crystal & space group & measured & theory & remark & bulk modulus [GPa] \\
\hline
Co4Pt5 intermetallic & I4/mmm & - & r2SCAN & - & 222 \\
zinkosite (ZnSO4) & - & - & r2SCAN & - & 77 \\
strontium manganese zirconium oxide Sr2MnZrO6 & Fm-3m & - & r2SCAN+U & - & 179 \\
Ta2B & I4/mcm & - & r2SCAN & - & 260 \\
Rh2TeO6 & P42/mnm & - & r2SCAN & - & 230 \\
Sn6SiO8 & F-43m & - & r2SCAN & - & 43 \\
monoclinic ZrO2 & P2_1/c & bulk modulus 187 GPa (single crystal, average of single-crystal elastic constants from Brillouin scattering) & r2SCAN & - & 176 \\
alpha-CsReO4 & I4_1/amd & - & r2SCAN & - & 18 \\
KSc(SO4)2 & P-3m1 & - & r2SCAN & - & 23 \\
GdGa6 intermetallic & P4/nbm & - & r2SCAN & - & 67 \\
Nb2VO6 & P42/mnm & - & r2SCAN+U & - & 197 \\
strontium nickel fluoride SrNiF6 & R-3m & - & r2SCAN+U & - & 66 \\
Y3Co4Ge13 & Pm-3n & - & r2SCAN & - & 114 \\
BiPdTeO6 & P-31c & - & r2SCAN & In frozen waves, with the same functional and other k-points, the mode nearest to the one at 182 cm⁻¹ lies at 170, so that frequency is doubtful; In frozen waves, with the same functional and other k-points, the mode nearest to the one at 382 cm⁻¹ lies at 358, so that frequency is doubtful & 137 \\
NASICON-type Na4Fe2(PO4)3 & - & - & r2SCAN+U & In frozen waves, with the same functional and other k-points, the mode nearest to the one at 229i cm⁻¹ lies at 185i, so that frequency is doubtful; In frozen waves, with the same functional and other k-points, the mode nearest to the one at 41 cm⁻¹ lies at 70, so that frequency is doubtful; In frozen waves, with the same functional and other k-points, the mode nearest to the one at 1155 cm⁻¹ lies at 1067, so that frequency is doubtful & 97 \\
alpha'-Sr2SiO4 & Pnma & - & r2SCAN & - & 87 \\